DFT results

Q: What does DFT-PBEsol give for h-NSc?
A: The average volume per atom is 13 Å³/atom.
Measurements on NSc (Fm-3m) find a volume of 11.46 Å³/atom (diffraction).

Task: estimate the DFT-PBEsol result for Nb3O8Zr (space group I-42m) ((110) in-plane biaxial strain of +0.75%) (remark: doubtful: the cells may differ in a second way, such as a distortion that only some of them made, so their differences needn't come from the stated change).
Answer: density of states within about 0.4 eV of the Fermi energy 0.685 states/eV per atom, E_strained − E_unstrained -1.200 meV per atom and direction-averaged in-plane stress σip (positive for tension) -2.722 GPa

Task: estimate the DFT-PBEsol result for O6SnSrTi2 (space group P4mm).
Answer: lowest zone-center optical phonon frequency (negative if imaginary) -100.9 cm-1, direction-averaged optical dielectric constant 6.831, long-wavelength index of refraction (isotropic average) 2.614 and birefringence n∥ − n⊥ relative to the optic axis -0.188

Task: estimate the DFT-PBE result for 4H-CSi (space group P63mc) ((0001) in-plane biaxial strain of +1.2%).
Answer: lattice strain perpendicular to the (0001) planes -0.220 %

Q: What does r²SCAN+rVV10 give for ordered Bi2Se0.5S0.5 (space group P-3m1)?
A: The computed electronic band gap is 0.0 eV.

Q: What does DFT-r2SCAN give for ordered Ge0.25Si0.75O2 (space group C2/m)?
A: The average volume per atom is 8 Å³/atom.

Task: estimate the PET-OMat-S (machine-learned potential) result for ordered Hg0.5Zn0.5Se (space group R3m) (remark: without LO-TO splitting).
Answer: highest-frequency Γ mode without LO–TO splitting 194 cm-1

Task: estimate the revPBE result for Bi2GaTl (space group P4/mmm) (P = 3 GPa).
Answer: computed electronic band gap 0.0 eV

Q: What does DFT-PBEsol give for ordered ZnS0.6Se0.2Te0.2 (space group C222)?
A: The density is 4.893 g cm⁻³, the ⟨dNN⟩ is 2.380 Å, the lattice parameter a is 5.565 Å, the length of lattice vector b is 27.63 Å and the c-axis lattice parameter is 5.560 Å.

Q: What does DFT-PBEsol give for CoNi2Cu (space group C2/m)?
A: The shortest center-to-vertex distance in the Ni coordination polyhedron is 2.446 Å and the maximum first-shell bond length around nickel is 2.506 Å.

Q: What does DFT-PBEsol give for Hf2Al3C4 (space group P63/mmc)?
A: The average volume per atom is 12 Å³/atom.

Q: What does MACE-MPA-0 (machine-learned potential) give for HfNbSi4Ti2 (space group Pmmm)?
A: The lowest zone-center optical phonon frequency (negative if imaginary) is -97.65 cm-1.

Q: What does PBE+rVV10L give for RuNbO4 (space group Cmmm)?
A: The computed electronic band gap is 0.0 eV.

Task: estimate the PET-OMAD-S+D3(BJ) (machine-learned potential) result for WMo3S6Se2 (space group Cm).
Answer: average volume per atom 17 Å³/atom

Q: What does DFT-PBEsol give for NbO5Ta (space group Pm) (remark: doubtful)?
A: The orientationally averaged effective hole mass (harmonic average) is 2.191 m_e.

Task: estimate the DFT-PBE result for Cl6Cs2InLi (space group R-3m).
Answer: CBM effective mass 0.75 m_e

Q: What does EAM (force field) give for Fe5Co2PtNi2 (space group P4/mmm) (at 6 GPa)?
A: The average volume per atom is 11 Å³/atom.

Q: What does PBE+U give for AgF4FeLi (space group Pc)?
A: The E_f is -2.3 eV/atom.

Task: estimate the HSE06@PBE result for CdZnSn2O6 (space group R3) (R3 order with 54% unlike pairs).
Answer: computed electronic band gap 2.2 eV

Task: estimate the DFT-PBEsol result for CoNiAl2 (space group P4/mmm) (+2.4% biaxial strain in the (100) plane, other dimensions held) (remark: without LO-TO splitting).
Answer: highest-frequency Γ mode without LO–TO splitting 353 cm-1

Q: What does PET-MAD-S 1.6 (machine-learned potential) give for AlMoRu2 (space group Fm-3m)?
A: The vL (polycrystal) is 5.930 km s⁻¹, the transverse wave speed cT in a polycrystalline solid is 3.010 km s⁻¹ and the Debye temperature (elastic) is 415.0 K.

Q: What does DFT-PBEsol give for CuPt-ordered InGaAs2 (space group R3m) (+1.5% uniaxial strain along [0001])?
A: The average volume per atom is 26 Å³/atom.

Q: What does DFT-PBE give for Cl2Fe (space group P42/mnm) (remark: not the ground state)?
A: The lowest zone-center optical phonon frequency (negative if imaginary) is 10.13 cm-1.

Task: estimate the MACE-MPA-0 (machine-learned potential) result for Cd2O4Si (space group Pbam).
Answer: average volume per atom 11 Å³/atom

Q: What does DFT (LDA) give for GeSb (space group Fm-3m)?
A: The DOS at the Fermi level is 0.496 states/eV per atom and the average electron speed at the Fermi level is 14.45 10⁵ m/s.

Q: What does DFT-PBEsol give for CoRh (space group P-6m2)?
A: The lattice parameter a is 2.619 Å, the c-axis lattice parameter is 4.141 Å, the density is 10.92 g cm⁻³, the ⟨dNN⟩ is 2.564 Å, the shortest center-to-vertex distance in the Co coordination polyhedron is 2.564 Å and the maximum first-shell bond length around cobalt is 2.619 Å.

Task: estimate the DFT-PBEsol result for Cs2F2GaH4Li (space group C2/m).
Answer: computed direct band gap 2.387 eV

Task: estimate the PW91 result for ordered Mg0.5Zn0.5O (space group Cm) (ε_[001] = +3%, uniaxial).
Answer: orientationally averaged effective hole mass (harmonic average) 0.860 m_e

Task: estimate the DFT-PBEsol result for Co4Fe2GePb (space group P4/mmm).
Answer: computed electronic band gap 0.0 eV

Q: What does PW91 give for wurtzite CdSe (space group P63mc)?
A: The average volume per atom is 29 Å³/atom.
Experimentally, CdSe (P63mc) has a volume of 28.05 Å³/atom (diffraction).

Task: estimate the DFT-PBE result for an atomically thin sheet of S2Zr (in-plane εxx = εyy = -1%).
Answer: electron affinity 5.3 eV

Q: What does SevenNet-0 (machine-learned potential) give for KScHf2O6 (space group P4/mmm) (remark: without LO-TO splitting)?
A: The highest-frequency Γ mode without LO–TO splitting is 826 cm-1.